DFT results

crystal	symmetry	system	method	remark	result	expt.
MnPdPt	P4/mmm, tetragonal	-	DFT (r2SCAN)	-	ΔE_f -0.48 eV/atom	-
MgCN2	I-42d	-	r2SCANh	-	volume 7.5 Å3/atom	-
L12 MgPt3	-	-	DFT (PBE)	-	volume 15.5 Å3/atom	MgPt3 (P4/mmm): volume = 14.00 Å³/atom (diffraction)
bismuth chromite (BiCrO3)	Pna2_1, orthorhombic	-	r2SCAN+U	-	volumetric mass density 8.69 g/cm^3; signed distance to the hull of all other phases (positive above) 20 meV per atom	BiCrO3 (perovskite, C2/c): density = 8.715 g/cm³ (from unit-cell volume)
BiAl2SbO6	P63	-	r2SCAN+rVV10	-	volumetric mass density 5.70 g/cm^3; signed distance to the hull of all other phases (positive above) 39 meV per atom; cohesion energy 5.36 eV/atom	-
Hg5Al2I2Br6	P-1, triclinic	-	r2SCAN+D4	-	volume 33.6 Å3/atom	-
Sc3C2Cl	C2/m, monoclinic	-	r2SCAN+rVV10	-	volume 14.5 Å3/atom	-
Fe5B	Cmcm, orthorhombic	-	DFT (r2SCAN)	-	volumetric mass density 7.62 g/cm^3; signed distance to the hull of all other phases (positive above) 27 meV per atom; cohesion energy 5.01 eV/atom; density of states at the Fermi level 0.47 per eV per atom	-
CsCrTe2	I-4m2	-	DFT (r2SCAN)	the magnetic order is undecided	net magnetization 0.75 Bohr magnetons per atom	-
Ba2PtH6	I4/mmm	-	DFT (r2SCAN)	-	volumetric mass density 5.90 g/cm^3; signed distance to the hull of all other phases (positive above) 81 meV per atom; cohesion energy 3.23 eV/atom	-
SmAgSb2	P4/nmm, tetragonal	-	DFT (r2SCAN)	-	volumetric mass density 8.22 g/cm^3; signed distance to the hull of all other phases (positive above) -44 meV per atom; density of states at the Fermi level 0.20 per eV per atom	-
Ca2BiCrO6	Cmc2_1, orthorhombic	-	r2SCAN+U	-	volume 14.5 Å3/atom	-
LiNdS2	Pm, monoclinic	gap: HSE06, wavelength: 589, thickness: 500	PBE with independent particles and HSE06's gap	-	high-frequency dielectric constant ε_∞ in the independent-particle approximation 6.20	-
Ba6PtI10	P-1	-	hybrid DFT (HSE06)	-	calculated energy gap 2.92 eV	-
VSiB	I41/amd	-	DFT (r2SCAN)	-	ΔE_f -0.60 eV/atom	-
AgVF6	R-3, rhombohedral	-	r2SCAN+U	-	volume 13.9 Å3/atom	-
CaP2N4	I-4, tetragonal	-	DFT (r2SCAN)	-	bulk modulus B 140 GPa	-
BeSO4·H2O	Cc, monoclinic	-	DFT (PBE)	-	net magnetization 0.00 Bohr magnetons per atom	-
PbNiF6	R-3, rhombohedral	-	r2SCAN+U	-	volumetric mass density 5.88 g/cm^3; signed distance to the hull of all other phases (positive above) -38 meV per atom	-
KBOS	Ima2, orthorhombic	-	r2SCAN+rVV10	-	signed distance to the hull of all other phases (positive above) 83 meV per atom	-
NaLi5B2N4	P2/m, monoclinic	-	DFT (r2SCAN)	-	ΔE_f -0.90 eV/atom	-
Pb4Cu3RuO12	R3, rhombohedral	-	DFT (r2SCAN)	-	volumetric mass density 8.79 g/cm^3; signed distance to the hull of all other phases (positive above) 63 meV per atom; cohesion energy 4.09 eV/atom; density of states at the Fermi level 0.33 per eV per atom	-
K4GaCr2F12	I4_1md, tetragonal	-	DFT (r2SCAN)	-	volume 14.3 Å3/atom	-
CaThO3	R3c, rhombohedral	-	hybrid DFT (HSE06)	-	net magnetization 0.00 Bohr magnetons per atom	-
Rb2OSeCl4	Cmcm, orthorhombic	-	r2SCAN+rVV10	-	ΔE_f -1.48 eV/atom	-
Sr3Fe2O5	Immm, orthorhombic	element: Fe	PBEsol+U+V (U and V by linear response)	-	maximum local magnetic moment (PBEsol+U+V) 3.32 Bohr magnetons	-
SrCaCu2N2	P-4m2, tetragonal	-	DFT (r2SCAN)	-	net magnetization 0.00 Bohr magnetons per atom	-
PbThF6	P-62c, hexagonal	-	r2SCAN+rVV10	-	net magnetization 0.00 Bohr magnetons per atom	-
Ti2Ga	P6_3/mmc, hexagonal	-	DFT (r2SCAN)	-	volumetric mass density 5.68 g/cm^3; signed distance to the hull of all other phases (positive above) -6 meV per atom; cohesion energy 4.53 eV/atom; density of states at the Fermi level 0.70 per eV per atom	-
YAu2Ga3	P6/mmm, hexagonal	-	DFT (r2SCAN)	-	volumetric mass density 10.23 g/cm^3; signed distance to the hull of all other phases (positive above) 121 meV per atom; cohesion energy 3.71 eV/atom; density of states at the Fermi level 0.28 per eV per atom	-
zinc blende cobaltous oxide	F-43m, cubic	-	r2SCAN+rVV10	-	bulk modulus B 151 GPa	CoO (NaCl type, Fm-3m): bulk modulus = 185 GPa
potassium trichloridocuprate(II) (KCuCl3)	Pnma, orthorhombic	-	DFT (r2SCAN)	-	volume 23.5 Å3/atom	KCuCl3 (P21/c): volume = 24.06 Å³/atom (diffraction)